MACE-MPA-0 (machine-learned potential) gives ordered Ni₂In₁.₅Al₁.₅ [P2/m, No. 10] (-2.4% uniaxial strain parallel to [100]) a strain energy E_s of 6.436 meV/atom and an axial stress under uniaxial loading (tensile positive) of -5.604 GPa. SevenNet-l3i5 (machine-learned potential) gives CuBi₂O₆ [P4₂/mnm, No. 136] an enthalpy of formation of -0.70 eV atom⁻¹. PBE predicts that Ti₈Al₄CN₃ [P2/m, No. 10] (biaxial ε_∥ = +1%, (001) plane) (remark: doubtful: the average over energy may be far from the value at the Fermi level itself, and can even change the other way) has an electronic DOS in a window of about ±0.4 eV centered on the Fermi energy of 0.451 states/eV per atom. BLYP gives ordered Cd₀.₅Zn₀.₅O [P3m1, No. 156] a Hill shear modulus of 29.25 GPa, a VRH-averaged elastic modulus E of 79.63 GPa, a C11 of 129.5 GPa, a C12 of 72.06 GPa, a C13 of 72.88 GPa and a C33 of 173.3 GPa. LDA (VWN) gives trigonal Se [P3₂21, No. 154] (biaxial ε_∥ = +1.6%, (0001) plane) a theoretical energy band gap of 0.50 eV. When unstrained Se (grey (trigonal), P3121) is measured, the band gap is 1.8 eV. TPSS gives CoPt₃Ni₂Si₃ [I4̄m2, No. 119] (remark: doubtful: it includes the strain energy of another functional's geometry) an enthalpy of formation of -0.10 eV atom⁻¹. rVV10 gives SnHgTiTe₄ [R3m, No. 160] a net magnetization of 0.06 μB/atom. AM05 predicts that Cu₃SSe₂ [P3m1, No. 156] has a theoretical energy band gap of 0.00 eV. PBEsol predicts that SrSbP [P4/nmm, No. 129] (remark: doubtful: the k-mesh, or the interpolation on it, may be too coarse) has an electronic DOS in a window of about ±0.2 eV centered on the Fermi energy of 0.092 states/eV per atom. MACE-MPA-0 (machine-learned potential) gives TaSiC₂ [P3m1, No. 156] (+4.5% (0001) biaxial strain, out-of-plane dimension fixed) a strain energy E_s of 53.26 meV/atom and a mean biaxial stress (tension positive) of 13.56 GPa. PET-MAD-S 1.6 (machine-learned potential) gives Ti₅W₃C₄ [R3m, No. 160] (biaxial ε_∥ = +0.5%, (0001) plane) a strain energy E_s of 0.758 meV/atom and a mean biaxial stress (tension positive) of 1.882 GPa. HSE06@PBE gives ordered W₀.₅Mo₀.₅O₃ [Imma, No. 74] (under 3 GPa pressure) a theoretical energy band gap of 1.81 eV. PBE+D3(BJ) gives low quartz (SiO₂) (biaxial ε_∥ = -1.5%, (112̄0) plane) a volume of 12.1 Å^3/atom. When unstrained SiO2 (P3221) is measured, the volume is 12.55 Å³/atom (diffraction). PBE+D3(BJ) predicts that VReSe₄ [P6̄m2, No. 187] has a calculated density of 8.061 g/cc, a mean nearest-neighbour (NN) spacing of 2.495 Å, a cell length a of 3.295 Å, a c lattice constant of 12.12 Å and a ⟨d_NN⟩ (V site, 6-fold coordination) of 2.472 Å. PBE gives TiAu₃Al₈ [C222, No. 21] a volume of 18.2 Å^3/atom. PBE predicts that PdNi₅ [R32, No. 155] (ferromagnetic configuration) has a net magnetization of 0.60 μB/atom. PBEsol gives FeCo₆ [R3̄m, No. 166] (+1.5% (0001) biaxial strain, out-of-plane dimension fixed) a mean nearest-neighbour (NN) spacing of 2.460 Å, a shortest bond length from Fe to its first coordination sphere of 2.494 Å and a maximum first-shell Fe–neighbour separation r_max of 2.505 Å. WC predicts that CsRbBi₂F₈ [P2/m, No. 10] has an enthalpy of formation of -2.76 eV atom⁻¹. PBEsol gives a 2D form of VFeBr₆ (biaxial in-plane strain ε = -1.6%) (remark: not the ground state) a mean nearest-neighbour (NN) spacing of 2.485 Å, a distance between the outermost atomic planes of 2.884 Å, a shortest bond length from Br to its first coordination sphere of 2.481 Å and a maximum first-shell Br–neighbour separation r_max of 2.514 Å. PBE predicts that alpha-BiB₃O₆ [C2, No. 5] (biaxial ε_∥ = +1.5%, (100) plane) has a theoretical energy band gap of 3.95 eV. As measured, unstrained BiB3O6 (C2) has a band gap of 4.55 eV (single crystal). PBEsol predicts that FeAsI [Pmn2₁, No. 31] (remark: doubtful: the gap is so narrow that the bands may be inverted) has a m_e* of 1.31 m₀. PBEsol gives Ge2ScSb3Te4Se4 [Cm] a ⟨d_NN⟩ (Sc site, 6-fold coordination) of 2.832 Å. PBEsol+SOC gives a 2D form of SnReS₄ a work function of 5.52 eV. PBE gives NaLi₃Ta₂Nb₂O₁₂ [Cm, No. 8] (+3% (001) biaxial strain, out-of-plane dimension fixed) a theoretical energy band gap of 3.57 eV.